First-principles data

Calculations on C10H10O2S2 (C2/c, no. 15) ((010) biaxial strain, ε = -0.75%) with PET-OMAD-S+D3(BJ) (machine-learned potential) yield an average volume per atom of 10 Å³ per atom. Measurements on unstrained C10H10O2S2 (C2/c) find a volume of 10.54 Å³/atom (153 K, diffraction). Calculations on Nb7Ta2 (C2/m, no. 12) (2 GPa) with DFT (r2SCAN) yield an average volume per atom of 18 Å³ per atom. With PET-MAD-S 1.6 (machine-learned potential), we obtain for Ba2UP2O10 (C2/m) (+0.75% biaxial strain in the (100) plane) an average volume per atom of 16 Å³ per atom. As measured, unstrained Ba2UP2O10 (C2/m) has a volume of 15.35 Å³/atom (293 K, diffraction). With SOGGA, we obtain for NiMoF6 (R-3) an average volume per atom of 13 Å³ per atom.